DFT results

We ran DFT-PBEsol on the point defect Ga$_\text{Zn}$ in ZIS in I4$_1$/amd (substituted fraction x = 1/4) and found that its calculated widest band gap in the vicinity of the Fermi level is 0.806 eV and its calculated energy separation between the highest filled and lowest empty states is 0.000 eV. Experimentally, undoped ZnIn2S4 (layered) has a band gap of 2.96 eV (77 K, E perpendicular to c, reflectivity). When Nb substituting for Ta in Ta2O5 in Cmmm (1 in 8) is calculated with HSE06@PBE, the calculated widest band gap in the vicinity of the Fermi level is 3.887 eV and the calculated energy separation between the highest filled and lowest empty states is 3.887 eV. In the lab, undoped Ta2O5 (Amm2) shows a band gap of 4.0 eV (powder, diffuse reflectance).